Crystal	Symmetry	System	Method	Remark	Result	experimental value
silicon diselenide	P3121	(0001)-plane biaxial strain: +1%	PBE	-	calculated band-gap energy 1.52 eV	unstrained SiSe2 (phase not stated): band gap 2.4 eV
Hf3Al3C5	P63/mmc	+2% biaxial strain in the (0001) plane	CHGNet 0.3.0 (machine-learned potential)	-	atomic volume 12.3 Å³ per atom	-
rubidium tetrafluoromanganate(II)	I4/mmm	-	LDA	doubtful	directionally averaged hole effective mass (harmonic mean) 7.353 m0	-
Ga3Zr	I4/mmm	-	LDA	-	calculated band-gap energy 0.00 eV	-
half-Heusler CoSbZr	F-43m	-	PET-OMat-S (machine-learned potential)	-	atomic volume 18.9 Å³ per atom	-
layered perovskite strontium orthotitanate	-	-	PBEsol	-	calculated direct band gap 2.125 eV	-
SnO	Pmn21	-	rev-vdW-DF2	-	directionally averaged hole effective mass (harmonic mean) 0.884 m0	-
C2GePb3	P3m1	uniaxially strained by +4.5% along [0001], zero transverse strain	r²SCAN+rVV10	-	near-Fermi-level density of states (DOS, window half-width ≈ 0.2 eV) 0.269 states/eV per atom	-
arsenic triiodide	P-31m	-	LDA	-	atomic volume 34.6 Å³ per atom	AsI3 (R-3): volume 40.19 Å³/atom (diffraction)
AlBi2O6Sc	R3	-	PBEsol	-	CBM effective mass 0.56 m0	-
zirconium diarsenide	Pnma	strained +2.25% in shear between [100] and [010]	rSCAN	-	near-Fermi-level density of states (DOS, window half-width ≈ 0.4 eV) 0.164 states/eV per atom	-
Be4S7SeZn4	P3m1	-	PBE	-	directionally averaged hole effective mass (harmonic mean) 0.432 m0	-
Hg2Te3Zn	Imm2	uniaxially strained by +3% along [010]	PBE+D3(BJ)	-	calculated band-gap energy 0.00 eV	-
zinc-blende aluminum nitride	-	-	PBE0	-	calculated band-gap energy 5.31 eV	band gap 5.34 eV (zinc blende, indirect)
CN3Nb4	P-3m1	-	PET-MAD-S 1.6 (machine-learned potential)	-	B0 267 GPa	-
CaMg2Sb2	P-3m1	on the lattice of CaMg2Bi2	r²SCAN+D4	-	directionally averaged hole effective mass (harmonic mean) 0.248 m0; polycrystalline shear modulus in the Voigt-Reuss-Hill approximation 26.68 GPa; Hill-averaged Young's modulus 63.88 GPa; elastic modulus C11 75.11 GPa; elastic modulus C12 21.53 GPa	-